DFT results

When In₂CuPd₃ (#187) (at 12 GPa) is calculated with DFT-PBEsol, the volume is 14.8 Å³ per atom.
When VLiF₄ (#88) (spins ferromagnetic) is calculated with DFT-PBEsol, the volume is 9.5 Å³ per atom.
We ran PBE+D3(BJ) on In₂SbAsSeTe₅ (#6) and found that its volume is 28.7 Å³ per atom.
We ran HSE06@PBE on Al₂GaPAs₂ (#156) (-1% uniaxial strain along [0001]) and found that its theoretical band gap is 1.95 eV.
When a 2D form of Sn₃MgO₄ is calculated with DFT-PBE, the mean distance to the nearest neighbour is 2.119 Å, the height between the outermost atoms is 2.399 Å, the lattice constant a is 3.891 Å, the lattice constant b is 7.743 Å and the mean distance from the Mg site to its 4 nearest neighbours is 2.003 Å.
When hexagonal diamond Si (P63/mmc) (-0.75% biaxial strain in the (0001) plane) is calculated with GW (G0W0@LDA), the theoretical band gap is 1.00 eV. Experimentally, unstrained Si (4-layer polytype, P63/mmc) has a band gap of 1.2 eV (optical transmission).
When ordered InGa₀.₅Al₀.₅S₃ (#8) is calculated with DFT-PBE, the electron effective mass is 0.17 electron masses.
When SnTiPb₂O₆ (#123) is calculated with MACE-MPA-0 (machine-learned potential), the volume is 13.2 Å³ per atom.
When MnHgTe₂ (#115) is calculated with DFT-PBEsol (remark: not the ground state; doubtful), the density of states within about 0.2 eV of the Fermi level is 0.118 states/eV per atom and the spin polarisation near the Fermi level is 5.19 %.
We ran DFT (LDA) on ordered Sn₀.₂₅Si₀.₇₅ (#156) (on the lattice of GeSi3) and found that its elastic constant C33 is 246.4 GPa, its elastic constant C44 is 36.65 GPa, its Poisson's ratio (Hill average) is 0.340, its longitudinal speed of sound in a polycrystal is 6.620 km/s, its transverse speed of sound in a polycrystal is 3.262 km/s and its elastic Debye temperature is 401.4 K.
When NbTaCN (#44) is calculated with DFT-PBE, the lattice constant a is 3.006 Å, the lattice constant b is 11.49 Å, the lattice constant c is 5.206 Å, the density is 11.07 g/cm³ and the mean distance to the nearest neighbour is 2.244 Å.
When MgBe2H6 (C222) is calculated with DFT-PBEsol, the density is 0.935 g/cm³, the mean distance to the nearest neighbour is 1.464 Å, the lattice constant a is 4.276 Å, the lattice constant b is 8.160 Å, the lattice constant c is 4.926 Å and the mean distance from the Mg site to its 4 nearest neighbours is 1.851 Å.
When Al₂YLaO₆ (#121) is calculated with DFT (LDA), the electron effective mass is 0.64 electron masses.
We ran RPBE on Ti₂HfSn₃O₉ (#99) (remark: doubtful: it includes the strain energy of another functional's geometry) and found that its formation energy is -2.22 eV per atom.
When ordered CuIn₀.₅Al₀.₅Se₂ (#164) (+2.25% uniaxial strain along [11-20], other dimensions held) is calculated with PBEsol+D3, the hole mass (harmonic mean over directions) is 0.556 m_e, the energy relative to the unstrained cell is 2.670 meV/atom and the uniaxial stress, positive in tension is 1.602 GPa.
We ran Stillinger-Weber (force field) on a 2D form of Mo₃S₅Te (+0.5% biaxial strain in its plane) and found that its energy relative to the unstrained cell is 0.575 meV/atom and its mean in-plane stress, positive in tension is 0.605 N/m.